Calculated properties

Experimentally, SrHfO3 (Pnma) has a band gap of 6.1 eV (film, spectroscopic ellipsometry). At the mBJ level, cubic SrHfO3 (Pm-3m, cubic) (-1.6% uniaxial strain along [110]) shows a theoretical lowest direct bandgap of 5.511 eV.